DFT results

Task: estimate the PET-OMAD-S (machine-learned potential) result for defect chalcopyrite cadmium indium selenide (I-4, tetragonal).
Answer: cell volume per atom 28.2 Å³ per atom

Task: estimate the rVV10 result for boron nitride (P-6m2, hexagonal).
Answer: cell volume per atom 9.0 Å³ per atom
Experimentally, BN (F-43m) has a volume of 5.91 Å³/atom (diffraction).

Q: What does PET-OMat-S (machine-learned potential) give for In2PAs (R-3m)?
A: The cell volume per atom is 22.5 Å³ per atom.

Q: What does DFT (LDA) give for ordered Ga0.5Al0.5As (Cm, monoclinic)?
A: The cell volume per atom is 22.4 Å³ per atom.

Task: estimate the DFT (LDA) result for 3R-tungsten disulphide (R3m, rhombohedral).
Answer: cell volume per atom 17.1 Å³ per atom
When it is measured, the volume is 17.74 Å³/atom (diffraction).

Task: estimate the DFT-PBE result for ScAlZnO4 (R3m, rhombohedral).
Answer: cell volume per atom 11.1 Å³ per atom

Task: estimate the PBE+D3(BJ) result for SnSSe (C2/m, monoclinic).
Answer: cell volume per atom 24.2 Å³ per atom

Task: estimate the r²SCAN+D3(BJ) result for hexagonal WSi2 (P6422).
Answer: cell volume per atom 13.2 Å³ per atom
Measurements on WSi2 (I4/mmm) find a volume of 13.48 Å³/atom (diffraction).

Q: What does DFT (LDA) give for silicon carbide (P-6m2, hexagonal)?
A: The cell volume per atom is 13.2 Å³ per atom.
In experiments on SiC (R3m), the volume is 10.36 Å³/atom (diffraction).

Task: estimate the MACE-MPA-0 (machine-learned potential) result for Ti3InN (Pm-3m).
Answer: cell volume per atom 14.9 Å³ per atom

Task: estimate the PET-OMAD-S+D3(BJ) (machine-learned potential) result for wurtzite ZnS (P63mc).
Answer: cell volume per atom 18.7 Å³ per atom
In the lab, ZnS (P63mc) shows a volume of 19.81 Å³/atom (diffraction).

Task: estimate the PET-MAD-S 1.6 (machine-learned potential) result for B6N3As2P (P31m, trigonal).
Answer: cell volume per atom 9.4 Å³ per atom

Q: What does DFT-PBE give for Na2NiF6 (Fm-3m, cubic)?
A: The cell volume per atom is 12.8 Å³ per atom.

Q: What does PET-MAD-S 1.6 (machine-learned potential) give for CsK3 (P4/mmm)?
A: The cell volume per atom is 84.0 Å³ per atom.

Q: What does DFT-PBEsol give for CsKMnH6 (F-43m, cubic)?
A: The cell volume per atom is 17.0 Å³ per atom.

Q: What does DFT-PBEsol give for ordered Hf0.25Zr0.25Ti0.5O2 (C222, orthorhombic)?
A: The cell volume per atom is 12.7 Å³ per atom.

Task: estimate the DFT (r2SCAN) result for TbAl4 (Imma, orthorhombic).
Answer: cell volume per atom 18.7 Å³ per atom

Q: What does PET-OMat-S (machine-learned potential) give for L10 iron platinum?
A: The cell volume per atom is 13.0 Å³ per atom.
Measurements on it find a volume of 13.70 Å³/atom (diffraction).

Task: estimate the DFT-PBE result for ZrNb3B8 (P6/mmm, hexagonal).
Answer: cell volume per atom 9.5 Å³ per atom

Task: estimate the PBE+D3(BJ) result for BiCl4 (Cmmm, orthorhombic).
Answer: cell volume per atom 28.9 Å³ per atom

Q: What does MACE-MPA-0 (machine-learned potential) give for ordered Al0.5In0.5Sb (P-4m2, tetragonal)?
A: The cell volume per atom is 32.8 Å³ per atom.

Q: What does DFT-PBEsol give for Mg2CdO3 (Immm)?
A: The cell volume per atom is 10.7 Å³ per atom.

Q: What does MACE-MPA-0 (machine-learned potential) give for ordered Ta0.75Nb0.25P (C2, monoclinic)?
A: The cell volume per atom is 15.5 Å³ per atom.

Q: What does PBE+D3(BJ) give for TiTaS2Te2 (C2/m, monoclinic)?
A: The cell volume per atom is 22.4 Å³ per atom.

Task: estimate the DFT-PBE result for VNbCN (P3m1, trigonal).
Answer: cell volume per atom 10.1 Å³ per atom

Task: estimate the PET-OMAD-S (machine-learned potential) result for ordered YSc2Al0.5Ga0.5N4 (Cmmm, orthorhombic).
Answer: cell volume per atom 11.5 Å³ per atom

Task: estimate the DFT (LDA) result for selenium monosulfide (P4/mmm, tetragonal).
Answer: cell volume per atom 18.7 Å³ per atom

Q: What does DFT-PBE give for SnGe2Se2Te (P3m1, trigonal)?
A: The cell volume per atom is 26.9 Å³ per atom.

Q: What does PET-MAD-S 1.6 (machine-learned potential) give for ordered GaAs0.5Sb0.5 (R3m, rhombohedral)?
A: The cell volume per atom is 25.8 Å³ per atom.

Task: estimate the DFT-PBEsol result for ordered SrTi0.5Hf0.5O3 (I4/m, tetragonal).
Answer: cell volume per atom 12.6 Å³ per atom

Q: What does DFT (LDA) give for NaLiCu2O4 (P-1)?
A: The cell volume per atom is 9.9 Å³ per atom.

Task: estimate the DFT (LDA) result for ordered PbZr0.5Ti0.5O3 (Imm2, orthorhombic).
Answer: cell volume per atom 13.0 Å³ per atom